Computed values

Formula	Symmetry	System	measured	Theory	Remark	Calculated band gap [eV]
tetragonal sodium lanthanum titanate	P4/mmm, no. 123	-0.8% uniaxial strain parallel to [110]	-	HSEsol	-	3.40
hexagonal Ba4Pt2AuZn	P-6m2, no. 187	-	-	HSE	-	0.00
tetragonal gadolinium vanadate	I41/amd, no. 141	-	-	HSE	-	4.44
orthorhombic Sc4W3S	Cmmm, no. 65	-	-	HSE	-	0.00
tetragonal LaCo6As2	P4/mmm, no. 123	-	-	BEEF-vdW	-	0.00
rhombohedral CdTlN3O6	R3, no. 146	-	-	GGA-PBEsol	-	1.95
GaB4As3PSb	P1	-2% biaxial strain in the (100) plane	-	LAK	-	1.23
monoclinic PdCo2Pt5Ni2	P2/m, no. 10	-2% uniaxial strain parallel to [100]	-	HSE	-	0.00
orthorhombic C2N2Se	Cmce, no. 64	-	-	LDA	-	3.03
monoclinic CaTl2I4	C2/m, no. 12	-	-	GW (G0W0@r²SCAN)	-	4.45
Ti2AlC MAX phase	P63/mmc	+3% biaxial strain in the (10-10) plane	unstrained Ti2AlC (MAX phase, P63/mmc): band gap 0 eV (a metal, no gap)	HSE03	-	0.00
C6H2B2Cl2Te4	P-1	at 2 GPa	-	LDA	-	1.54
monoclinic ordered GeTe0.5S1.5	C2, no. 5	+1% uniaxial strain parallel to [010]	-	revTPSS	-	1.39
C6Al2Cl10N2S4	P-1	-	-	HSE06+D3(BJ)	-	1.47
monoclinic Ti2CN	C2/m, no. 12	-	-	rMS-RPBEl	-	0.00
cubic silver	Fm-3m, no. 225	+1.5% biaxial strain in (111), no Poisson relaxation	unstrained Ag (Fm-3m): band gap 0 eV (a metal, no gap)	SCC-DFTB (tight binding)	-	0.00
rhombohedral MgAgCl3	R-3, no. 148	-	-	PBE0	-	5.27
triclinic sulfur	P-1, no. 2	at 1.5 gigapascals	S (orthorhombic, Fddd) at ambient pressure: band gap 2.6 eV	MS-B86bl	-	2.53
orthorhombic In2AlNSb2	F222, no. 22	-	-	OFR2	-	0.00
hexagonal Cu6CoNi	P-6m2, no. 187	-	-	r²SCAN	-	0.00
Rh3GaGe2	P6/mmm	-	-	GGA-PBEsol	-	0.00
trigonal TaNb2CN2	P3m1, no. 156	-	-	GGA-PBEsol	-	0.00
orthorhombic Ni5Sn	Cmmm, no. 65	(001)-plane biaxial strain: +3%	-	GGA-PBEsol	-	0.00
hexagonal SrCuPb	P63/mmc, no. 194	-	-	HSEsol	doubtful: it relaxed to a cell whose proportions differ from the given one's by over 8%	0.00
monoclinic silica	P21/c, no. 14	(001)-plane biaxial strain: -1%	unstrained SiO2 (amorphous, fused silica): band gap 9.0 eV (298 K)	HSE	-	7.53
tetragonal Rb2SeCl4Br2	I4/mmm, no. 139	-	-	LDA	-	2.11
trigonal Y2Pd4In3	P-3m1, no. 164	-	-	HSE12	-	0.00
monoclinic HfZrPtS3Se3	Cm, no. 8	-	-	r²SCAN	-	0.94
Ba4SnGe3O12	P1	+2% biaxial strain in the (001) plane, other dimensions held	-	r²SCAN0	-	5.68
monoclinic Ba4Sr3MgSi4	Pm, no. 6	-	-	GW (G0W0@r²SCAN)	-	0.49
cubic Ti3InN	Pm-3m, no. 221	(111)-plane biaxial strain: -1.2%	-	HSEsol	-	0.00
monoclinic Hf2NbVO8F2	Cm, no. 8	at 2 gigapascals	-	HSE	-	4.60